Crystal & Space group & Case & Method & Average volume per atom [Å³ per atom] & measured \\
\hline
intermetallic LaLuNi4Ga2 & P-6m2 & - & DFT (PBEsol) & 16.3 & - \\
intermetallic Nb5Mo3 & P4/mmm & - & DFT (PBEsol) & 16.5 & - \\
Cr2Mn & C2/m & -3% biaxial strain in the (010) plane & DFT (r2SCAN) & 10.6 & - \\
hcp Sn & - & - & GFN1-xTB (tight binding) & 20.0 & Sn (I41/amd): volume 27.06 Å³/atom (298 K, diffraction) \\
C10H4N2S2 & P21/c & - & rVV10 & 12.2 & volume 12.86 Å³/atom (293 K, diffraction) \\
orthorhombic TiPd martensite & - & +1% strain applied along the [001] axis & DFT (PBEsol) & 15.2 & unstrained TiPd (Pm-3m): volume 16.08 Å³/atom (diffraction) \\
CaMn2P2 & I4/mmm & -1% biaxial strain in the (001) plane & DFT (PBEsol) & 14.2 & - \\
intermetallic Pt2Au3 & R-3m & at 2 GPa & rMS-RPBEl & 16.0 & - \\
Ta2SnO6 & C2/c & at 10 GPa & MACE-MPA-0 (machine-learned potential) & 12.3 & Ta2SnO6 (Cc) at ambient pressure: volume 12.85 Å³/atom (diffraction) \\
PtCo2CuRuAl5 & Cm & +1.5% strain applied along the [010] axis & SevenNet-l3i5 (machine-learned potential) & 14.2 & - \\
intermetallic LiPt2 & Fd-3m & - & HSE03 & 16.7 & volume 18.29 Å³/atom (diffraction) \\
Cu4In4Se7S & Imm2 & -1.2% strain applied along the [010] axis & PET-OMAD-S (machine-learned potential) & 23.6 & - \\
hafnium tin sulfide Hf2Sn3S10 & P-3m1 & - & rev-vdW-DF2 & 22.7 & - \\
MnAu3Cu & C2/c & - & DFT (PBEsol) & 15.3 & - \\
barium ruthenium mercury nitride Ba2RuHgN & P4/mmm & - & SevenNet-0 (machine-learned potential) & 28.4 & - \\
zirconium palladium silicide ZrPdSi3 & P2/m & - & hybrid DFT (HSE06) & 16.3 & - \\